Calculations on Sr$_2$AuZn$_4$Ge$_3$ (C222) with OFR2 yield a N(E) within ~0.4 eV of E$_F$ of 0.304 states/eV per atom.

In experiments on undoped BaF2 (Fm-3m), the band gap is 10.5 eV. Calculations on a calcium-on-barium substitution in cubic barium fluoride (Fm$\bar{3}$m) (1 of 8 replaced) with HISS yield a calculated widest gap in the density of states around E$_F$ of 9.262 eV and a calculated E$_{gap}$ (HOMO-LUMO) of 9.262 eV.